- ordered Al0.25In0.75As in P-43m: LDA (remark: without LO-TO splitting) maximum zone-center phonon frequency (no LO-TO splitting) 332 1/cm
- 1T-SnSe2 in P-3m1: LDA (remark: without LO-TO splitting) maximum zone-center phonon frequency (no LO-TO splitting) 245 1/cm
- MnAl2F9 in Cmcm: PBE+U E_form -3.48 eV atom⁻¹
- NaBiSn2O6 in P4mm, at 3 GPa: PBE0@PBE calculated lowest direct bandgap 4.670 eV
- RuCo2Si6 in P-3m1: PBEsol average volume per atom 13.2 Å³ per atom
- CrNbO4 in I-4m2: PBEsol total magnetic moment per atom 0.49 μB/atom
- Ba2YNbO6 in Fm-3m, -0.5% biaxial strain parallel to (111): r2SCAN strain-induced change in total energy 0.627 meV/atom, direction-averaged in-plane stress σip (positive for tension) -1.319 GPa
- TaC in P3m1: PET-OMAD-S (machine-learned potential) average volume per atom 13.8 Å³ per atom [experiment: TaC (Fm-3m): volume 11.04 Å³/atom (diffraction)]
- YZn in Pm-3m, lattice fixed to that of LaZn: PBEsol electronic DOS in a window of about ±0.2 eV centered on the Fermi energy 1.128 states/eV per atom, average Fermi velocity 3.208 10⁵ m/s
- ordered Hf0.25Ti0.75O2 in C222, -3% biaxial strain parallel to (100): PBEsol longest O–X distance (X = first-shell neighbor) 2.078 Å, relative change in the (100) interplanar spacing 3.439 %
- NiTi2 in Fm-3m: PBEsol electronic DOS in a window of about ±0.2 eV centered on the Fermi energy 1.764 states/eV per atom, average Fermi velocity 1.940 10⁵ m/s
- NaTaSO2 in P4/mmm, -1% biaxial strain in the (110) plane: LDA strain-induced change in total energy 2.800 meV/atom, direction-averaged in-plane stress σip (positive for tension) -2.839 GPa
- TiN in Fm-3m, lattice fixed to that of HfN: PBE electronic DOS in a window of about ±0.2 eV centered on the Fermi energy 0.572 states/eV per atom, average Fermi velocity 5.575 10⁵ m/s
- ordered Sr0.5Ca0.5TiO3 in Cmmm, lattice fixed to that of SrCaZr2O6: PBE (remark: doubtful) orientationally averaged effective hole mass (harmonic average) 1.310 m₀
- HgZn2O3 in R3, +3.6% biaxial strain in (0001), no Poisson relaxation: PBEsol average distance from each atom to its closest neighbor 2.050 Å, shortest Hg–neighbor distance in the first coordination shell 2.244 Å, longest Hg–X distance (X = first-shell neighbor) 2.322 Å
- Cd4Zn2Se3Te3 in Cm, -2.4% uniaxial strain along [010]: PET-OMAD-S+D3(BJ) (machine-learned potential) strain-induced change in total energy 2.414 meV/atom, uniaxial stress (+ tensile, − compressive) -1.129 GPa
- ordered Hf0.25Zr0.75O2 in I-42m, +0.5% uniaxial strain parallel to [001]: PBE me* 0.86 m₀
- Y3GaP4 in Pm-3m: MS2 (remark: doubtful) electronic DOS in a window of about ±0.2 eV centered on the Fermi energy 0.245 states/eV per atom
- wurtzite GaAs in P6_3mc, -1.6% uniaxial strain parallel to [1-100]: PBEsol average volume per atom 22.8 Å³ per atom [experiment: unstrained GaAs (F-43m): volume 22.59 Å³/atom (diffraction)]
- ScTaO4 in P-4m2: HSEsol calculated bandgap 4.07 eV
- Mg4Pr5Mn2 in Pbam: PBE unit-cell parameter a 8.555 Å, unit-cell edge length b 19.63 Å, unit-cell parameter c 3.616 Å
- L10 FeNi, -1% biaxial strain parallel to (001): AM05 electronic DOS in a window of about ±0.2 eV centered on the Fermi energy 0.655 states/eV per atom, average Fermi velocity 4.503 10⁵ m/s, near-EF spin polarization -24.06 %, maximum local spin moment 2.505 μ_B, strain-induced change in total energy 3.348 meV/atom, direction-averaged in-plane stress σip (positive for tension) -4.281 GPa [experiment: unstrained Fe0.5Ni0.5 (alloy, Fm-3m): ordered moment 2.54 μB (single crystal, for Fe, 300 K, disordered, neutron scattering)]
- Ni3Cu3Sn2 in Pmm2: r2SCAN+rVV10 electronic DOS in a window of about ±0.2 eV centered on the Fermi energy 0.515 states/eV per atom
- GeSiCSn in Pmm2, at 10 GPa: rSCAN electronic DOS in a window of about ±0.2 eV centered on the Fermi energy 0.224 states/eV per atom, average Fermi velocity 9.237 10⁵ m/s